First-principles data

At the r2SCAN level, Zn3Al2O6 in R3m shows a volume of 10.4 Å³/atom. At the r2SCAN level, a (111)-oriented surface of L12 yttrium trialuminide shows a surface energy of 1.28 J/m2. At the r2SCAN level, La3SCl3 in Pm-3m shows a lowest plasma energy E_p over electric-field directions of 4.85 eV, a principal plasma energy ratio ħω_p,mid/ħω_p,max of 1, a solar absorptance of a flat surface of 40 %, a light transmittance τ_v of a layer of thickness 10 nm under daylight illumination of 63 %, a plasmonic quality factor −ε_1/ε_2 at 633 nm of 0.66 and a R at 633 nm of 46 %. According to r2SCAN, Pb₂Ti₆O in P-3m1, no. 164 has a heat of formation of -0.76 eV/atom. According to r2SCAN+rVV10, YSb₃S₆ in P2₁/m, no. 11 has a κ-weighted median phonon MFP (r2SCAN, BTE, 300 K) of 21.9 nm, a direction-averaged phonon thermal conductivity of the isotopically pure crystal at 300 K from the Boltzmann transport equation with r2SCAN of 1.63 W/(m K), a fractional four-phonon contribution to the inverse lifetime of heat-carrying phonons at 300 K from Boltzmann transport theory at the r2SCAN level of 13.7 % and a κ_L along the highest-κ direction at 300 K (r2SCAN, BTE) of 3.04 W/(m K). At the r2SCAN+rVV10 level, SnMnCs₂Te₄ in Fddd, no. 70 shows a magnetic moment per atom of 0.00 μ_B/atom. According to r2SCAN, Pt₂Nb in Immm, no. 71 has a heat of formation of -0.77 eV/atom. According to r2SCAN+DMFT at 600 K with a fixed double counting, paramagnetic, with an assumed rate for phonons, MnWB₂ in Amm2, no. 38 has a DMFT-calculated specific electrical resistance at 600 K of 76 μΩ·cm and a S(600 K) from paramagnetic DMFT of 0.0 uV/K. According to r2SCAN, SrPdIn in Pnma has a mass density of 6.86 g/cm^3, an E_compound − E_competing phases of -16 meV atom⁻¹, an energy of cohesion of 3.48 eV/atom and an electronic density of states at the Fermi level N(E_F) of 0.49 per eV per atom. According to strained cells' levels (r2SCAN, without spin-orbit coupling), WLa₆O₁₂ in R-3, no. 148 has a deformation potential Ξ of the conduction band of 1.7 eV. At the r2SCAN level, RbYSe₂O₆ in Pnma, no. 62 shows a r2SCAN phonon thermal conductivity in the a direction at 300 K from Boltzmann transport theory of 0.70 W/(m K), a κ_L along b at 300 K (r2SCAN, phonon BTE) of 1.78 W/(m K), a κ_L along c at 300 K (r2SCAN-BTE) of 0.94 W/(m K), a κ-weighted median phonon MFP (r2SCAN, BTE, 300 K) of 12.5 nm, a direction-averaged phonon thermal conductivity of the isotopically pure crystal at 300 K from the Boltzmann transport equation with r2SCAN of 1.15 W/(m K) and a fractional four-phonon contribution to the inverse lifetime of heat-carrying phonons at 300 K from Boltzmann transport theory at the r2SCAN level of 28.0 %. Measurements on V2LiO5 (Cmcm) find a volume of 12.53 Å³/atom (diffraction). According to HSE06+D3, δ-V₂LiO₅ has a volume of 12.1 Å³/atom. In experiments on Sr2TiO4 (I4/mmm), the linear thermal expansion coefficient is 12.7 10⁻⁶/K (K2NiF4 type, along c, 298 to 1273 K). At the r2SCAN level, Ruddlesden-Popper distrontium titanate shows a mean linear thermal expansion coefficient at 300 K within the full quasi-harmonic approximation (r2SCAN) of 11.8 ×10⁻⁶ K⁻¹ and a fraction of the positive contribution to thermal expansion canceled by modes with negative Grüneisen parameters at 300 K (r2SCAN) of 0.00 %. According to a fit to the RPA's screening (on r2SCAN's bands), ordered In₀.₅Al₀.₅Sb in P-4m2, no. 115 has a range-separation parameter μ of 1.12 Å⁻¹. According to r2SCAN+U, Cu2NiSiO5 in C2/m has a largest atomic magnetic moment of 1.71 Bohr magnetons, a saturation magnetization of 0.00 T and an energy of the lowest non-ferromagnetic order relative to the ferromagnetic state of -9 meV per magnetic atom. At the r2SCAN level, Bi₃Sb in R3m, no. 160 (remark: only rough, in a semimetal) shows a principal plasma energy ratio ħω_p,mid/ħω_p,max of 1. At the Boltzmann equation in r2SCAN+rVV10 level, InBiBa₂S₅ in Cmc2₁, no. 36 shows a proportion of κ_L due to wave-like phonon tunnelling at 300 K (Boltzmann equation, r2SCAN) of 9.41 %, a max-to-min anisotropy ratio of the phonon thermal conductivity at 300 K from r²SCAN BTE calculations of 2.75, a minimum principal component of κ_ph(300 K) from the BTE at the r²SCAN level of 1.02 W/(m K), an average phonon linewidth-to-frequency ratio at 300 K from the Boltzmann transport equation with r2SCAN of 2.78 % and a lattice thermal conductivity (κ_xx + κ_yy + κ_zz)/3 at 300 K (r2SCAN, BTE) of 1.66 W/(m K). According to r2SCAN, a (30-31)-oriented surface of Zn₃Au₂Ca in P6/mmm, no. 191 has a work function of 3.77 eV. At the a photodiode's simulation (drift-diffusion, with HSE06's gap and AMSET on r2SCAN's bands) level, La2Sn2O7 in Fd-3m shows a photodetector bandwidth of 5.39 GHz, an efficiency-bandwidth product of 5.39 GHz, a photocurrent density at saturation of 544.6 A/cm² and a quantum efficiency under 193 nm illumination of 100 %. At the r2SCAN level, ZnY₃N in Pm-3m, no. 221 shows a K_0 of 87 GPa. At the r2SCAN level, Na2Sn3 in Fdd2 shows a mass density of 4.58 g/cm^3, an E_compound − E_competing phases of 71 meV atom⁻¹, an energy of cohesion of 2.55 eV/atom and an electronic density of states at the Fermi level N(E_F) of 0.27 per eV per atom. According to r2SCAN, In₂Y₅O₂ in Imma, no. 74 has a heat of formation of -1.68 eV/atom. According to r2SCAN, FeBe3 in Pm-3m has a shear elastic modulus of 115 GPa and an E-modulus of 276 GPa. According to G₀W₀@r2SCAN, before the exciton, NbHoSr₂O₆ in I4/m, no. 87 (remark: 4f levels left out) has a calculated G₀W₀ quasiparticle gap (excitonic effects neglected) of 5.37 eV. At the r2SCAN+rVV10 level, Zn₃Fe₂ in I4/mmm, no. 139 shows a mass density of 8.06 g/cm^3, an E_compound − E_competing phases of 10 meV atom⁻¹, an energy of cohesion of 2.99 eV/atom and an electronic density of states at the Fermi level N(E_F) of 0.38 per eV per atom. Experimentally, Gd2W3O12 (C2/c) has a density of 7470 kg/m³. According to r2SCAN+U, gadolinium tungstate in Pbcn, no. 60 has a mass density of 4.73 g/cm^3 and an E_compound − E_competing phases of 34 meV atom⁻¹. At the r2SCAN level, a (0001)-oriented surface of BiCaKCl₆ in P-31c, no. 163 shows a VBM depth below vacuum of 6.48 eV. At the r2SCAN level, CaYO₄ in Cm, no. 8 shows a magnetic moment per atom of 0.00 μ_B/atom. At the r2SCAN+rVV10 level, a (0001)-oriented surface of Th₃Pr₂ in R-3m, no. 166 shows a work function of 3.53 eV. At the HSE06 level, MgCd4O5 in P-6m2 (remark: metallic, and in good metals electrons carry most of the heat; the lattice part leaves out scattering by electrons, so may be too high) shows a lattice thermal conductivity along the a axis at 300 K from the Boltzmann transport equation with HSE06 of 4.30 W/(m K), a BTE-calculated LTC along the b axis at 300 K using HSE06 of 4.30 W/(m K), a BTE-predicted c-direction phonon thermal conductivity κ_ph at 300 K in HSE06 of 6.95 W/(m K), a mean free path above which phonons carry half of the heat at 300 K (Boltzmann transport, HSE06) of 27.1 nm, an orientation-averaged phonon thermal conductivity at 300 K excluding phonon-isotope scattering (BTE with the HSE06 hybrid functional) of 5.24 W/(m K) and a 4-phonon scattering normalised by total scattering for heat-transporting modes at 300 K (phonon Boltzmann equation, HSE06 hybrid DFT) of 10.2 %. At the r2SCAN level, Y3As2Te in P-3m1 shows a shear elastic modulus of 50 GPa and an E-modulus of 123 GPa. At the a fit to the RPA's screening (on r2SCAN's bands) level, Li3SbS4 in Pmn21 shows a range-separation parameter μ of 1.18 Å⁻¹.